Computed values

- La-Cu-In compound LaCu4In (F-43m): r2SCAN formation energy -0.22 eV/atom
- La4Sn2Sb (I-42d): r2SCAN La 5d projected DOS at the Fermi level (states/eV per La atom) 1.22, La 4f projected DOS at the Fermi level (states/eV per La atom) 0.088, Sn 5s projected DOS at the Fermi level (states/eV per Sn atom) 0.009, Sn 5p projected DOS at the Fermi level (states/eV per Sn atom) 0.13, Sb 5s projected DOS at the Fermi level (states/eV per Sb atom) 0.009, Sb 5p projected DOS at the Fermi level (states/eV per Sb atom) 0.081
- calcium zinc oxide Ca6Zn2O (P21/c): r2SCAN magnetization M 0.01 μB per atom
- platinum rhodium sulfide Pt2RhS6 (C2/m): r2SCAN+rVV10 ε′(633 nm) 12, imaginary permittivity ε″ at 633 nm 9.0
- potassium thallium fluoride K4TlF5 (Immm): r2SCAN number of electrons in occupied 3p states per K atom 6.0, barycentre of the filled part of the K 3p band referenced to the valence band edge E_v -11.74 eV, number of electrons in occupied 6s states per Tl atom 1.8, barycentre of the filled part of the Tl 6s band referenced to the valence band edge E_v -3.02 eV, number of electrons in occupied 6p states per Tl atom 0.5, barycentre of the filled part of the Tl 6p band referenced to the valence band edge E_v -2.99 eV
- Ba-Pd-Ga compound BaPdGa (C2/m): r2SCAN average Ba Bader charge 1.23 e, average Pd Bader charge -0.93 e, average Ga Bader charge -0.30 e
- lithium iridium germanide LiIrGe (P4/nmm): r2SCAN lithium electric field gradient (V_zz) -0.11 ×10²¹ V/m², quadrupole asymmetry parameter for lithium 0.00, size of the Li NMR quadrupolar coupling C_Q 0.107 MHz, highest pure quadrupole resonance frequency of lithium 0.053 MHz, germanium electric field gradient (V_zz) -3.83 ×10²¹ V/m², quadrupole asymmetry parameter for germanium 0.00
- potassium sodium aluminum antimonide K6Na3AlSb4 (P63/mmc): r2SCAN+rVV10 size of the Na NMR quadrupolar coupling C_Q 1.15 MHz, highest pure quadrupole resonance frequency of sodium 0.633 MHz, aluminum electric field gradient (V_zz) 4.16 ×10²¹ V/m², quadrupole asymmetry parameter for aluminum 0.00, size of the Al NMR quadrupolar coupling C_Q 14.7 MHz, highest pure quadrupole resonance frequency of aluminum 4.42 MHz
- scandium gallium antimonide Sc5Ga2Sb (I4/mcm): r2SCAN average QTAIM atomic volume of Sc 14.0 Å³, average QTAIM atomic volume of Ga 29.6 Å³, average QTAIM atomic volume of Sb 40.1 Å³
- thallium tin sulfide TlSnS3 (P-1): r2SCAN + SOC E_g (r2SCAN+SOC) 1.37 eV
- BaCu2Zn3 (Cmcm): r2SCAN average Ba Bader charge 1.14 e, average Cu Bader charge -0.34 e, average Zn Bader charge -0.16 e
- Y-Sc-Cu-Ga compound Y2ScCu3Ga4 (P-4m2): r2SCAN plasma frequency ω_p 4.07 eV, RMS Fermi velocity 4.87 ×10⁵ m/s, ρ_0 × λ 15.5 ×10⁻¹⁶ Ω m², minimum plasma frequency 1.85 eV, max. plasma freq. 4.81 eV, electrical resistivity times electron mean free path (ρ·λ) for transport along the best axis 11.2 ×10⁻¹⁶ Ω m²
- In5Ga7 (P1): r2SCAN elastic modulus c11 83.2 GPa, elastic modulus c12 38.0 GPa, elastic modulus c13 30.7 GPa, elastic modulus c22 58.5 GPa, elastic modulus c23 36.4 GPa, elastic modulus c33 66.7 GPa
- InGeAsS (P3m1): r2SCAN+rVV10 conduction-band density-of-states effective mass 0.30 m_e, N_c at 300 K 4.1e+18 cm⁻³, energy of the next conduction band above the lowest one 0.90 eV, m_h 0.35 m_e, hole DOS effective mass 1.3 m_e, valence band effective density of states N_v at 300 K 3.9e+19 cm⁻³
- CaZrTeO6 (P-31c): r2SCAN number of electrons in occupied 4d states per Zr atom 1.7, barycentre of the filled part of the Zr 4d band referenced to the valence band edge E_v -2.72 eV, number of electrons in occupied 5s states per Te atom 0.7, barycentre of the filled part of the Te 5s band referenced to the valence band edge E_v -8.61 eV, number of electrons in occupied 5p states per Te atom 1.2, barycentre of the filled part of the Te 5p band referenced to the valence band edge E_v -4.83 eV
- nickel palladium germanide Ni2PdGe2 (Immm): r2SCAN ρλ along the worst axis 15.4 ×10⁻¹⁶ Ω m²
- ZrTi2Sb (Cmcm): r2SCAN size of the Sb NMR quadrupolar coupling C_Q 19.0 MHz, highest pure quadrupole resonance frequency of antimony 5.71 MHz
- calcium platinum germanide Ca4PtGe3 (Pmm2): r2SCAN ε″ (interband, 3 eV) 11, ε″ (interband, 5 eV) 7.0
- Y2ZnS4 (Pnma): r2SCAN average Y Bader charge 2.07 e, average Zn Bader charge 0.95 e, average S Bader charge -1.28 e
- Co(N2H5)2(SO4)2 (P-1): r2SCAN+U+rVV10 number of electrons in occupied 3d states per Co atom 7.2, barycentre of the filled part of the Co 3d band referenced to the valence band edge E_v -2.31 eV, number of electrons in occupied 2p states per N atom 3.8, barycentre of the filled part of the N 2p band referenced to the valence band edge E_v -6.85 eV, number of electrons in occupied 1s states per H atom 0.4, barycentre of the filled part of the H 1s band referenced to the valence band edge E_v -7.57 eV
- Ca-Rh-Cu compound Ca3RhCu (Pmmn): r2SCAN DOS(E_F) 0.43 per eV per atom
- YbCu4Ga8 (I4/mmm): r2SCAN number of electrons in occupied 5d states per Yb atom 2.3, centre of gravity of the occupied Yb 5d states with respect to the Fermi energy -3.99 eV, number of electrons in occupied 4f states per Yb atom 13.7, centre of gravity of the occupied Yb 4f states with respect to the Fermi energy -0.55 eV, number of electrons in occupied 3d states per Cu atom 9.7, centre of gravity of the occupied Cu 3d states with respect to the Fermi energy -3.94 eV
- Ti-Fe-Ga compound Ti2FeGa (P4/mmm): r2SCAN magnetization M 0.00 μB per atom
- RbMoO3(IO3) (Pna21): r2SCAN number of electrons in occupied 4p states per Rb atom 6.0, barycentre of the filled part of the Rb 4p band referenced to the valence band edge E_v -8.38 eV, number of electrons in occupied 4d states per Mo atom 3.4, barycentre of the filled part of the Mo 4d band referenced to the valence band edge E_v -3.93 eV, number of electrons in occupied 5p states per I atom 2.2, barycentre of the filled part of the I 5p band referenced to the valence band edge E_v -4.97 eV
- rubidium magnesium chloride Rb3MgCl5 (I4/mcm): r2SCAN+rVV10 valence-band hole effective mass within the ab plane 5.5 m_e, c-axis hole mass m_h,c 8.6 m_e
- BaSb2F8 (C2/m): r2SCAN + SOC spin-orbit-induced spin splitting in the valence band 0.00 meV, linear spin-splitting coefficient for holes 0.00 eV Å, spin-splitting energy ΔE (CB) 0.00 meV, spin-splitting parameter α of the conduction band 0.00 eV Å
- Sr-Cu-Al compound Sr2Cu5Al5 (Pmmm): r2SCAN minimum Cu–Cu interatomic distance 2.56 Å, nearest-neighbour bond length d(Cu–Al) 2.58 Å, nearest-neighbour bond length d(Sr–Cu) 3.11 Å
- C5H11Cl3GaN (P-1): r2SCAN+rVV10 conduction-band density-of-states effective mass 1.2 m_e, N_c at 300 K 3.2e+19 cm⁻³, energy of the next conduction band above the lowest one 0.30 eV, m_h 6.0 m_e, hole DOS effective mass 9.0 m_e, valence band effective density of states N_v at 300 K 6.7e+20 cm⁻³
- C9H10ClNO (P-1): r2SCAN+rVV10 atomic volume 9.4 Å^3/atom [measured: volume = 10.22 Å³/atom (293 K, diffraction)]
- Mo-Au-Al compound MoAuAl2 (P4/mmm): r2SCAN molybdenum electric field gradient (V_zz) -2.40 ×10²¹ V/m², quadrupole asymmetry parameter for molybdenum 0.00, size of the Mo NMR quadrupolar coupling C_Q 1.28 MHz, highest pure quadrupole resonance frequency of molybdenum 0.383 MHz, aluminum electric field gradient (V_zz) 2.64 ×10²¹ V/m², quadrupole asymmetry parameter for aluminum 0.40
- CaMo2Ge2C (P4/mmm): r2SCAN absorptive part ε_2 of the interband dielectric function averaged from 800 to 2500 nm 24
- Na4ThMo4O16 (I41/a): r2SCAN nearest-neighbour bond length d(Mo–O) 1.73 Å, nearest-neighbour bond length d(Na–O) 2.34 Å, nearest-neighbour bond length d(Th–O) 2.41 Å